Simulation summary

1. AgAs2 (Pnnm): LDA (remark: doubtful: it relaxed to a cell whose proportions differ from the given one's by over 8%) elastic Debye temperature 189.2 K
2. Ni: GGA-PBEsol elastic Debye temperature 511.9 K [observed: Debye temperature = 440 K (calorimetric, low-temperature limit)]
3. Li2TaSbO6 (R-3): GGA-PBEsol elastic Debye temperature 602.7 K
4. PbGe7 (Pmm2): GFN1-xTB (tight binding) elastic Debye temperature 245.1 K
5. cubic CsCdCl3: LDA elastic Debye temperature 230.6 K
6. SrAlGeH (P3m1): LDA elastic Debye temperature 402.1 K
7. TaIrO4 (Cmmm): r²SCAN elastic Debye temperature 354.2 K
8. GdPt3 (Pm-3m): GGA-PBEsol elastic Debye temperature 272.9 K
9. CdHgSe2 (R3m): GGA-PBEsol elastic Debye temperature 160.3 K
10. SrH2 (Pnma), on the lattice of BaH2: GGA-PBEsol elastic Debye temperature 286.1 K
11. LiNbCl6 (R-3): GGA-PBEsol elastic Debye temperature 223.9 K
12. FeAs2 (Pnnm), on the lattice of RuAs2: LDA elastic Debye temperature 469.2 K [observed: unstrained FeAs2 (Pnnm): Debye temperature = 510 K (single crystal, calorimetric, specific heat)]